At the DFT-r2SCAN level, delafossite PdCoO2 in R-3m (remark: doubtful: two programs disagree under PBEsol) shows an intraband plasma frequency ω<sub>p</sub> (E ∥ c) of 0.266 eV and an out-of-plane (c-axis) ρλ product of 4640 10⁻¹⁶ Ω m². Experiment gives it a plasma energy of 0.285 eV (along c, at room temperature, from a fit to reflectance spectra, on a single crystal).
At the DFT (LDA) level, Rb<sub>3</sub>Cr<sub>3</sub>Se<sub>2</sub>S<sub>4</sub> in No. 1 (remark: doubtful: it includes the strain energy of another functional's geometry) shows a RbCrSe<sub>2</sub>–RbCrS<sub>2</sub> mixing energy (R3m endmembers as reference) of 8.557 meV/atom.
According to rVV10, CoAsO4 in C2/m has a min. optical phonon freq. at Γ (imag. as negative) of 214.4 cm⁻¹.
At the DFT-HSE06 level, Ti<sub>4</sub>CSb<sub>2</sub>P in No. 164 shows an enthalpy of formation of -0.83 eV per atom.
According to MACE-MPA-0 (machine-learned potential), Zn2ScPd2 in C2/m has a volume of 16.4 Å³/atom.
At the DFT-r2SCAN level, YCu<sub>4</sub>Zn<sub>2</sub> in No. 139 ((001) biaxial strain, ε<sub>∥</sub> = +2.25%, ε<sub>⊥</sub> = 0) (remark: without LO-TO splitting) shows a highest-frequency Γ mode without LO–TO splitting of 258 cm⁻¹.
At the GW (G0W0 from HSE06) level, NaLi<sub>2</sub>F<sub>3</sub> in No. 139 shows a calculated minimum vertical band gap of 11.03 eV.
According to r²SCAN+SOC, Nb<sub>2</sub>V<sub>2</sub>CN<sub>3</sub> in No. 156 has a volume of 9.9 Å³/atom.
At the N12 level, Sc<sub>3</sub>Ni<sub>2</sub>Zn in No. 123 shows a volume of 16.2 Å³/atom.
At the WC level, GaB<sub>3</sub>N<sub>4</sub> in No. 215 shows a m<sub>e</sub>* of 0.50 m_0.
At the r²SCAN+rVV10 level, La<sub>2</sub>InFeO<sub>6</sub> in No. 148 (remark: not the ground state) shows a volume of 13.0 Å³/atom.
At the BEEF-vdW level, MgCuZn<sub>2</sub> in No. 65 shows a near-Fermi-level density of states (DOS, window half-width ≈ 0.2 eV) of 0.321 states/eV per atom and a Fermi-surface average of v<sub>F</sub> of 11.21 10⁵ m/s.
At the DFT-r2SCAN level, ZnAl<sub>2</sub>S<sub>4</sub> in No. 111 shows a volume of 20.6 Å³/atom. Experimentally, ZnAl2S4 (Fd-3m) has a volume of 17.88 Å³/atom (diffraction).
According to DFT-PBEsol, BaSrAl<sub>4</sub>O<sub>8</sub> in No. 162 has a Θ<sub>D</sub> (elastic) of 490.1 K.
According to SevenNet-l3i5 (machine-learned potential), Ca<sub>3</sub>SeSiC<sub>2</sub> in No. 65 has a volume of 26.4 Å³/atom.
At the rSCAN level, Ba<sub>2</sub>SnO<sub>4</sub> in No. 11 (P = 4 GPa) shows a calculated energy band gap of 3.55 eV.
According to SevenNet-0 (machine-learned potential), AgGe2SiP4 in Fmm2 (remark: doubtful: it relaxed to a cell whose proportions differ from the given one's by over 8%) has a Hill shear modulus of 12.55 GPa, an E<sub>Hill</sub> of 35.03 GPa, a Poisson's ratio (Voigt–Reuss–Hill average) of 0.395, a polycrystalline longitudinal sound velocity of 4.284 km/s, a v<sub>t</sub> (polycrystal) of 1.782 km/s and a Θ<sub>D</sub> (elastic) of 216.6 K.
At the PET-OMat-S (machine-learned potential) level, ZrTiBSe in No. 160 (remark: without LO-TO splitting) shows a highest-frequency Γ mode without LO–TO splitting of 537 cm⁻¹.
According to DFT-HSE06, GaInAl2O6 in P-3m1 has a volume of 10.1 Å³/atom.
At the DFT-r2SCAN level, TiSn3C4 in P3m1 shows an enthalpy of formation of 0.46 eV per atom.
According to DFT-PBEsol, CuGaC<sub>4</sub>N<sub>4</sub> in No. 215 (+1.5% [111] uniaxial strain) has an energy difference ΔE with respect to the unstrained lattice of 0.273 meV/atom and a uniaxial stress (tension positive) of 0.301 GPa.
At the PET-MAD-S 1.6 (machine-learned potential) level, Ti3ZnN2 in P63/mmc shows a min. optical phonon freq. at Γ (imag. as negative) of 62.74 cm⁻¹.
At the PET-MAD-S 1.6 (machine-learned potential) level, Al8Ga in I4/mmm shows an elastic tensor component C<sub>44</sub> of 29.38 GPa, a Poisson's ratio (Voigt–Reuss–Hill average) of 0.352, a polycrystalline longitudinal sound velocity of 5.828 km/s, a v<sub>t</sub> (polycrystal) of 2.783 km/s and a Θ<sub>D</sub> (elastic) of 369.7 K.
According to DFT-r2SCAN, TiSi in No. 63 has a near-Fermi-level density of states (DOS, window half-width ≈ 0.2 eV) of 0.352 states/eV per atom, a Fermi-surface average of v<sub>F</sub> of 3.421 10⁵ m/s, a Hill shear modulus of 97.07 GPa, an E<sub>Hill</sub> of 240.6 GPa, a Poisson's ratio (Voigt–Reuss–Hill average) of 0.239 and a polycrystalline longitudinal sound velocity of 8.146 km/s. When TiSi (Pnma) is measured, the Young's modulus is 255 GPa (polycrystal, nanoindentation at 50 mN).